At the PBE level, antiperovskite Sc₃InN (+0.5% isotropic strain within the (001) plane) shows a D_calc of 4.864 g/cm3, an average nearest-neighbour interatomic distance of 2.424 Å, a shortest Sc–neighbor distance in the first coordination shell of 2.230 Å, a longest Sc–neighbour distance in the first coordination sphere of 2.246 Å and an εzz (z normal to the (001) plane) of -0.248 %. At the PBEsol level, InGaAl2Se6 [R3] shows a D_calc of 5.416 g/cm3, an average nearest-neighbour interatomic distance of 2.546 Å, a lattice parameter a of 6.549 Å, a lattice parameter c of 17.64 Å and a mean distance d_avg of the 4 nearest atoms from the Se site of 2.619 Å. According to PBE+D3(BJ), PtMoSe3Te [P3m1] has a D_calc of 8.645 g/cm3, an average nearest-neighbour interatomic distance of 2.574 Å, a lattice parameter a of 3.388 Å, a lattice parameter c of 12.67 Å and a mean distance d_avg of the 6 nearest atoms from the Pt site of 2.634 Å. Experimentally, PdTe2 (Cd(OH)2 (C6) type, P-3m1) has a density of 8.3 g/cm³ (single crystal, X-ray density). According to PBE, PdTe₂ [Pa3̄, #205] has a D_calc of 8.037 g/cm3, an average nearest-neighbour interatomic distance of 2.765 Å, a lattice parameter a of 6.686 Å and a mean distance d_avg of the 4 nearest atoms from the Te site of 2.819 Å. At the PBE level, Ca₂MnVO₆ [P4/mmm, #123] shows a D_calc of 4.298 g/cm3, an average nearest-neighbour interatomic distance of 2.033 Å, a lattice parameter a of 3.808 Å, a lattice parameter c of 7.512 Å and a mean distance d_avg of the 6 nearest atoms from the Mn site of 1.897 Å. At the PBE level, In₂GaAlSb₄ [P3m1, #156] shows a D_calc of 5.083 g/cm3, an average nearest-neighbour interatomic distance of 2.756 Å, a lattice parameter a of 4.529 Å, a lattice parameter c of 14.96 Å and a mean distance d_avg of the 4 nearest atoms from the Sb site of 2.785 Å. According to r2SCAN, Mg₅HgS₆ [P3m1, #156] has a D_calc of 3.075 g/cm3, an average nearest-neighbour interatomic distance of 2.459 Å, a lattice parameter a of 4.051 Å, a lattice parameter c of 19.55 Å and a mean distance d_avg of the 4 nearest atoms from the Mg site of 2.455 Å. When unstrained LiCl (rock salt, Fm-3m) is measured, the density is 2.068 g/cm³ (295 K, X-ray density). At the r2SCAN level, rock salt LiCl [Fm3̄m, #225] (+2% isotropic strain within the (001) plane) shows a D_calc of 2.094 g/cm3. According to PBE, In₂GaAlN₄ [Aem2, #39] has a D_calc of 5.915 g/cm3, an average nearest-neighbour interatomic distance of 1.981 Å, a lattice parameter a of 6.772 Å, a length of lattice vector b of 6.736 Å and a lattice parameter c of 9.413 Å. According to PBEsol, Hf₃Sn₃N₈ [R3̄m, #166] has a D_calc of 9.056 g/cm3, an average nearest-neighbour interatomic distance of 2.094 Å, a lattice parameter a of 6.375 Å, a lattice parameter c of 15.69 Å and a mean first-shell distance ⟨R⟩ for the Hf site of 2.117 Å. At the PBEsol level, Bi₂RuAlO₆ [C2/m, #12] shows a D_calc of 9.148 g/cm3, an average nearest-neighbour interatomic distance of 1.981 Å, a lattice parameter a of 5.660 Å, a length of lattice vector b of 5.378 Å, a lattice parameter c of 7.666 Å and a β (conventional cell) of 92.97 °. According to PBEsol, Sn₂CGe [Pmm2, #25] has a D_calc of 6.336 g/cm3, an average nearest-neighbour interatomic distance of 2.233 Å, a lattice parameter a of 3.286 Å, a length of lattice vector b of 4.288 Å and a lattice parameter c of 5.991 Å. According to r2SCAN, La3Pt3Sb4 [I-43d] has a D_calc of 9.736 g/cm3, an average nearest-neighbour interatomic distance of 2.881 Å, a lattice parameter a of 10.05 Å and a mean distance d_avg of the 3 nearest atoms from the Sb site of 2.797 Å. According to PBE, A15 Ti₃Sb (under uniaxial strain of -1.6% in the [001] direction) has a D_calc of 6.248 g/cm3, an average nearest-neighbour interatomic distance of 2.662 Å, a shortest Sb–neighbor distance in the first coordination shell of 2.888 Å, a longest Sb–neighbour distance in the first coordination sphere of 2.925 Å and an average transverse strain of 0.464 %. At the PBE level, awaruite (Ni₃Fe) (-4.5% isotropic strain within the (001) plane) shows a D_calc of 9.070 g/cm3, an average nearest-neighbour interatomic distance of 2.391 Å, a shortest Fe–neighbor distance in the first coordination shell of 2.391 Å, a longest Fe–neighbour distance in the first coordination sphere of 2.511 Å and an εzz (z normal to the (001) plane) of 4.829 %. As measured, YIr2 (Fd-3m) has a = 7.524 Å (diffraction). At the r2SCAN level, C15 YIr2 [Fd-3m] shows a D_calc of 14.62 g/cm3, an average nearest-neighbour interatomic distance of 2.822 Å, a lattice parameter a of 7.548 Å and a mean distance d_avg of the 6 nearest atoms from the Ir site of 2.669 Å.